Calculated properties

Compound & Space group & Case & Functional & Remark & Result & experimental value \\
\hline
1T-SnSe2 & P-3m1 & sheet, 1 layer & PET-OMat-S+D3(BJ) (machine-learned potential) & - & cleavage energy Ecl 0.37 J/m² & - \\
SnCuO₂ & #99 & - & PBE+D3(BJ) & - & DOS near EF (about ±0.2 eV) 0.452 states/eV per atom; average Fermi velocity 3.312 10⁵ m/s & - \\
Ga₂Al₃ & #71 & (010)-oriented surface, t_film = 6.2 Å & rSCAN & doubtful: it includes the strain energy of another functional's geometry & surface energy σ 0.69 J/m² & - \\
Mg₄P₂Se & #123 & Sb substitutional on Mg (next to 2 P and 2 Se), 1 out of 16 & PBEsol & doubtful: it includes the strain energy of another functional's geometry & substitutional energy 0.80 eV & - \\
Cr2Tl & I4/mmm & (100) surface, 7.6 Å film & PBEsol & doubtful & DOS near EF (about ±0.2 eV) 0.858 states/eV per atom & - \\
marcasite-type NiSb₂ & - & (010)-oriented surface, t_film = 9.4 Å & PBEsol & - & vacuum work function 4.60 eV & - \\
B2 TiRu & Pm-3m & (110) surface, 12.9 Å film & r²SCAN+rVV10 & - & calculated band gap 0.00 eV & bulk TiRu (B2, Pm-3m): band gap = 0 eV (a metal, no gap) \\
LaScBiAlO₆ & #146 & - & SevenNet-0 (machine-learned potential) & - & B0 124 GPa & - \\
InGa₃P₄ & #8 & (010)-oriented surface, t_film = 9.8 Å & PBE0@PBE & - & CBM depth below vacuum 3.75 eV & - \\
Cr3Si-type Mo₃Os & - & neutral Os antisite on the Mo site, 32 atoms/cell & r2SCAN & - & DOS near EF (about ±0.4 eV) 0.910 states/eV per atom & - \\
WSi₃C₄ & #156 & Al substitutional on Si (site 3 of 6), 16.7% Al-doped & r2SCAN & - & a-axis lattice constant 3.108 Å; unit-cell parameter c 21.40 Å; mean dopant–neighbour distance over the 4 closest atoms 1.990 Å; ΔV/V (per-atom volumes) 2.075 % & - \\
TaAl₃ & #221 & Cu substitutional on Al, 1 out of 24 & LDA & - & DOS near EF (about ±0.4 eV) 0.555 states/eV per atom & - \\
In6AlPAs6 & P1 & neutral P interstitial, 28-atom cell & LDA & doubtful: the moment doesn't fit the electron count, so bands are partly filled on this k-mesh & total spin moment per cell 0.878 Bohr magnetons; maximum local spin moment 0.513 Bohr magnetons & - \\
rutile VO₂ & #136 & (100)-oriented surface, t_film = 11.3 Å & r²SCAN+rVV10 & doubtful: it includes the strain energy of another functional's geometry & surface energy σ 0.95 J/m² & - \\
vacancy-ordered double perovskite Cs₂PtI₆ & - & - & HSE06@PBE & - & calculated band gap 1.13 eV & optical gap = 1.3 eV (powder, UV-vis-NIR with integrating sphere) \\
Al₃GaO₆ & #8 & - & r2SCAN & - & a-axis lattice constant 11.95 Å; unit-cell edge length b 2.948 Å; unit-cell parameter c 5.664 Å & - \\
RbO₃Cl & #160 & - & PBEsol & doubtful: it relaxed to a cell whose proportions differ from the given one's by over 8% & volume 16.8 Å³/atom & volume = 17.51 Å³/atom (diffraction) \\
ReAl6 & Cmcm & Ga substituting for Al (site 2 of 3), 1 in 24 & PBE & - & DOS near EF (about ±0.4 eV) 0.251 states/eV per atom & - \\
Al₃P₂As & #156 & (11-20)-oriented surface, t_film = 7.8 Å & PBEsol & - & calculated band gap 1.18 eV & - \\
TiSi₂C₃ & #186 & - & PBE & - & B0 189 GPa & - \\
Ba₂OS & #156 & (11-20)-oriented surface, t_film = 9.2 Å & PBE & - & surface energy σ 0.17 J/m² & - \\
RbLaSi₄ & #20 & - & PET-OMat-S (machine-learned potential) & - & G_VRH 23.91 GPa; polycrystalline Young's modulus (Hill) 62.68 GPa; ω_max(Γ) of the simulation cell 394.2 cm⁻¹; Poisson's ratio νH in the Hill approximation 0.311; longitudinal sound velocity vl (polycrystalline) 4.723 km s⁻¹; speed of sound (shear waves, polycrystal) 2.475 km s⁻¹ & - \\
Sc2InN3 & Immm & (001) surface, 4.8 Å film & LDA & - & calculated band gap 0.00 eV & - \\
tetragonal perovskite SrHfO₃ & - & (100)-oriented surface, t_film = 8.6 Å & PBE & - & calculated lowest direct bandgap 3.729 eV & SrHfO3 (Pnma): band gap = 6.1 eV (film, spectroscopic ellipsometry) \\